compound & space group & case & theory & remark & result & experimental value \\
\hline
Pt7Ge2Si2 & No. 156 & - & vdW-DF2 & - & density of states within about 0.4 eV of the Fermi energy 0.260 states/eV per atom & - \\
BiCuSCl2 & No. 63 & -2% uniaxial deformation along [010] & MACE-MPA-0 (machine-learned potential) & - & average volume per atom 22.6 Å3/atom & unstrained BiCuSCl2 (Cmcm): volume = 21.81 Å³/atom (diffraction) \\
TaLaSn2O6 & No. 12 & - & PBE & doubtful & harmonic mean of the directional hole effective masses 1.041 m₀ & - \\
NiSbS2Te2 & P-6m2 & - & PET-OMat-S (machine-learned potential) & - & average volume per atom 25.4 Å3/atom & - \\